Calculated properties

compound  symmetry  system  functional  remark  net magnetic moment μ [Bohr magnetons per atom]  expt.
Cu₂ErMg  Fm-3m  -  GGA-PBEsol  not the ground state  0.6  -
SnFe₅  P4/mmm  -  DFT-LDA  -  2.0  -
Cr₂TiS₆  C2/m  +0.75% uniaxial strain parallel to [010]  HSE06 hybrid DFT  -  0.5  -
TbNaSe₂  R-3m  +3% biaxial strain parallel to (11-20), zero out-of-plane strain  GGA-PBEsol  -  1.5  -
Fe2Co2Cu5Au3  Cm  -1% biaxial strain in the (001) plane  GGA-PBEsol  -  0.7  -
CsCl-type CoSi  Pm-3m  -4.5% biaxial strain parallel to (001), zero out-of-plane strain  r2SCAN+rVV10  -  0.3  -
PtTbAs  F-43m  -  r2SCAN meta-GGA  -  2.0  -
RuAgRb₂F₆  Fm-3m  -  GGA-PBEsol  -  0.1  -
Cu3Au-type Pt₃V  -  -  r2SCAN meta-GGA  -  0.3  saturation moment per atom 0.025 μB (4.2 K, high-field magnetization to 150 kOe)
CoBaSe₂O₈  R-3  spin-parallel state  LDA+U  -  0.2  -
CuNiCo₂  P2₁/m  +1.5% uniaxial strain parallel to [100]  HSE06 hybrid DFT  doubtful: the run may have ended in a false, metastable or unconverged electronic or spin state  1.2  -
BaFeGeO6  P312  on the lattice of BaRuGeO6  rSCAN  -  0.2  -
NiCo  Pm-3m  -  SCAN  -  1.3  NiCo (Fm-3m): saturation moment per atom 1.2 μB (extrapolated to 0 K and infinite field, magnetic induction)
Cu₂GdO₄  I4₁/a  -  HISS  -  1.1  -
Ni₄CoPtFe₂  P4/mmm  -  r2SCAN meta-GGA  -  1.4  -
RuCo₂Ir₁₂  I4/m  -  MS0  -  0.3  -